When Ga0.25Al0.75N (alloy, wurtzite, P63mc) is measured, the band gap is 5.25 eV (film, 300 K, deep-UV photoluminescence). HSE06@PBE predicts that ordered Ga₀.₂₅Al₀.₇₅N in P3m1, No. 156 (-1.5% biaxial strain parallel to (0001), zero out-of-plane strain) has a calculated direct gap E_g,dir of 4.889 eV. Experimentally, unstrained HfO2 (monoclinic, P21/c) has a smallest direct gap of 5.61 eV (powder, 300 K, diffuse reflectance). GW (G₀W₀@PBEsol) predicts that HfO2 in P42/nmc (-1.5% biaxial strain in the (001) plane) has a calculated direct gap E_g,dir of 6.353 eV. GW (G₀W₀@PBE) gives the lithium indium oxide LiInO₂ in P6̄m2, No. 187 a calculated direct gap E_g,dir of 1.944 eV. As measured, LaCl3 (P63/m) has a band gap of 7.0 eV. HSE06@PBE gives hexagonal LaCl₃ a calculated direct gap E_g,dir of 6.618 eV. HSEsol gives Y2ScInN4 in R3m a calculated direct gap E_g,dir of 2.499 eV. r2SCAN meta-GGA predicts that NaAuC2N2 in R-3 has a calculated direct gap E_g,dir of 1.784 eV. HSE06@PBE gives Na2CaOF2 in P4/mmm (+0.5% biaxial strain in the (001) plane) a calculated direct gap E_g,dir of 3.776 eV. rVV10 predicts that SrSnBr4 in P4/nmm (at 3 GPa) has a calculated direct gap E_g,dir of 2.405 eV. HSE06 hybrid DFT predicts that Si2GeSn in R3m (+0.8% uniaxial strain along [1-100]) has a calculated direct gap E_g,dir of 0.415 eV. revTPSS predicts that the yttrium scandium aluminum nitride YSc₂Al₃N₆ in Cm, No. 8 has a calculated direct gap E_g,dir of 2.637 eV. Measurements on unstrained AgI (P63mc) find a band gap of 2.8 eV. DFT-LDA predicts that NaCl-type AgI ((001) biaxial strain, ε = -0.8%) has a calculated direct gap E_g,dir of 2.344 eV. MS2 predicts that the tin aluminum tantalum oxide Sn₂AlTaO₆ in P4/mmm, No. 123 has a calculated direct gap E_g,dir of 1.116 eV. r2SCAN meta-GGA predicts that a 2D sheet of tungsten telluride WTe₂ has a calculated direct gap E_g,dir of 1.120 eV. rev-vdW-DF2 predicts that ordered W₀.₇₅Mo₀.₂₅Se₂ in Pmm2, No. 25 (+3% biaxial strain parallel to (010), zero out-of-plane strain) has a calculated direct gap E_g,dir of 1.115 eV. HSE06@PBE predicts that CdBeSSe in P3m1, No. 156 has a calculated direct gap E_g,dir of 1.863 eV. HSE06@PBE gives BaCO3 in C2/m a calculated direct gap E_g,dir of 6.165 eV. Experimentally, TiO2 (P42/mnm) has a smallest direct gap of 3.2 eV (rutile). GW (G₀W₀@PBE) gives rutile (TiO₂) a calculated direct gap E_g,dir of 3.118 eV. PBE+D3(BJ) predicts that ordered Mo₀.₇₅W₀.₂₅Se₂ in Imm2, No. 44 has a calculated direct gap E_g,dir of 1.153 eV. DFT (PBEsol) predicts that a 2D sheet of tin selenide SnSe₂ has a calculated direct gap E_g,dir of 1.097 eV. DFT (PBE) gives HfZr3O8 in Amm2 (-3% uniaxial strain along [001]) a calculated direct gap E_g,dir of 3.910 eV. DFT (PBE) gives a 2D sheet of Zr₂TiS₃Se₃ a calculated direct gap E_g,dir of 0.715 eV. Experimentally, GaP0.5As0.5 (alloy, F-43m) has a smallest direct gap of 2.04 eV (polycrystal, 1e+17 carriers per cm³, 300 K, electroreflectance). r2SCAN meta-GGA gives Ga2PAs in P-4m2 (+0.5% biaxial strain in the (100) plane) a calculated direct gap E_g,dir of 1.492 eV. GW (G₀W₀@PBE) predicts that ordered Sn₀.₅Ge₀.₅Se in Pmc2₁, No. 26 has a calculated direct gap E_g,dir of 1.175 eV. HSE06@PBE predicts that ordered Ge₀.₇₅Si₀.₂₅O₂ in Cmmm, No. 65 ((001) biaxial strain, ε = +0.5%) has a calculated direct gap E_g,dir of 4.221 eV. WC predicts that the zirconium sulfide ZrS₂ in Pca2₁, No. 29 has a calculated direct gap E_g,dir of 1.110 eV. HSE06@PBE predicts that the cesium thallium hafnium fluoride CsTlHfF₆ in P3m1, No. 156 has a calculated direct gap E_g,dir of 7.300 eV. HSE06@PBE predicts that Y₂C₂N₄O in C2/c, No. 15 (+1% biaxial strain parallel to (001), zero out-of-plane strain) has a calculated direct gap E_g,dir of 4.976 eV. HSEsol gives ordered Hf₀.₅Ti₀.₅O₂ in P2₁/c, No. 14 a calculated direct gap E_g,dir of 3.714 eV. PBE0@PBE gives Sn3GeSi2N8 in Pm (+0.75% biaxial strain in the (100) plane) a calculated direct gap E_g,dir of 3.236 eV. GW (G₀W₀@PBEsol) gives Cu₂WS₂Se₂ in Fmm2, No. 42 (external pressure of 4 GPa) a calculated direct gap E_g,dir of 1.822 eV. GW (G₀W₀@PBEsol) predicts that orthorhombic SiSe₂ has a calculated direct gap E_g,dir of 3.098 eV. DFT (PBEsol) predicts that tetragonal PbTiO₃ in P4mm, No. 99 (external pressure of 8 GPa) has a calculated direct gap E_g,dir of 1.647 eV.